{"formula": "Sn4Ir", "sg": "Ccce", "case": "+1% uniaxial strain along [001]", "measured": "unstrained Sn4Ir (I41/acd): band gap 0 eV (a metal, no gap)", "xc": "vdW-DF2", "theoretical band gap Eg [eV]": 0.00}
{"formula": "Ge4SeTe3", "sg": "Cm", "case": "-2.4% biaxial strain in the (001) plane", "xc": "HSE12", "theoretical Eg^dir [eV]": 1.014}
{"formula": "TiSiC2", "sg": "P63mc", "case": "+2.4% shear strain between [0001] and [11-20]", "xc": "PBEsol", "strain-induced change in total energy [meV/atom]": 1.109, "shear stress [GPa]": 1.276}
{"formula": "C4H8I4Sn", "sg": "P-421c", "case": "at 1.5 GPa", "xc": "DD-RSH-CAM", "theoretical Eg^dir [eV]": 5.312}
{"formula": "Ru3WAl2Ti2", "sg": "P4mm", "xc": "r2SCAN", "B0 [GPa]": 215}
{"formula": "Hg2Mn3MgTe6", "sg": "C2", "case": "on the lattice of MgCd3Hg2Te6", "xc": "r2SCAN", "net spin moment [Bohr magnetons per atom]": 1.25}
{"formula": "MgS", "sg": "P63mc", "xc": "LDA", "harmonic mean of the directional hole effective masses [m_0]": 0.720}
{"formula": "CoSb2O6", "sg": "P-31m", "xc": "B3PW91", "net spin moment [Bohr magnetons per atom]": 0.33}
{"formula": "TaLu6O12", "sg": "R-3", "case": "on the lattice of Y6TaO12", "xc": "r2SCAN", "remark": "doubtful: the average over energy may be far from the value at the Fermi level itself, and can even change the other way", "electronic DOS in a window of about ±0.4 eV centered on the Fermi energy [states/eV per atom]": 0.553}
{"formula": "In4Si3GeO14", "sg": "R-3m", "xc": "MACE-MPA-0 (machine-learned potential)", "B0 [GPa]": 210}
{"formula": "PtNi7", "sg": "Cmmm", "case": "+0.8% biaxial strain in the (001) plane", "xc": "PET-OMat-S (machine-learned potential)", "volume per atom [Å³/atom]": 11.5}
{"formula": "TaVNi8", "sg": "Pmmm", "xc": "r2SCAN", "volume per atom [Å³/atom]": 11.4}
{"formula": "Al2CuRuCo", "sg": "P4mm", "case": "+3.6% shear strain between [001] and [100]", "xc": "LDA", "electronic DOS in a window of about ±0.2 eV centered on the Fermi energy [states/eV per atom]": 0.709}
{"formula": "Mg4AuCu2Ga", "sg": "R-3m", "xc": "PBEsol", "lowest zone-centre optic mode frequency (negative when imaginary) [1/cm]": 55.20}
{"formula": "4H-Ag", "case": "-3% uniaxial strain along [0001]", "xc": "HSE12s", "electronic DOS in a window of about ±0.2 eV centered on the Fermi energy [states/eV per atom]": 0.239, "Fermi velocity averaged over the Fermi surface [10⁵ m/s]": 15.56}
{"formula": "Cd2HgS2Te", "sg": "I-4m2", "xc": "Stillinger-Weber (force field)", "remark": "without LO-TO splitting", "highest Γ-point phonon frequency [1/cm]": 354}
{"formula": "AlPdLu", "sg": "Pnma", "case": "-1.5% uniaxial strain along [001]", "xc": "HISS", "theoretical band gap Eg [eV]": 0.00}
{"formula": "Ga2Au2Pd3", "sg": "C2/m", "case": "-2% uniaxial strain along [001]", "xc": "r2SCAN", "remark": "doubtful: the cells may differ in a second way, such as a distortion that only some of them made, so their differences needn't come from the stated change", "volume per atom [Å³/atom]": 16.1}
{"formula": "LiIO3", "sg": "P63", "case": "+1% uniaxial strain along [0001]", "xc": "PBEsol", "strain-induced change in total energy [meV/atom]": 0.099, "σ_uniaxial (tensile > 0) [GPa]": 0.577}
{"formula": "AlCu4Co2", "sg": "C2/m", "xc": "PBEsol", "volume per atom [Å³/atom]": 11.3}
{"formula": "W3S2Te4", "sg": "P3m1", "xc": "rev-vdW-DF2", "ΔHf [eV atom⁻¹]": -0.27}
{"formula": "Zr6AlCrO2", "sg": "Amm2", "xc": "r2SCAN", "volume per atom [Å³/atom]": 16.9}
{"formula": "PbSnGePAs", "sg": "P1", "case": "on the lattice of CdSnGePAs", "xc": "PBEsol", "theoretical band gap Eg [eV]": 0.00}
{"formula": "AuSb4", "sg": "I41/a", "xc": "r2SCAN", "mass density [g/cc]": 7.830, "mean NN distance [Å]": 2.709, "lattice constant a [Å]": 6.158, "unit-cell edge length c [Å]": 15.30, "average nearest-neighbor distance at the 11-coordinate Sb site [Å]": 3.514}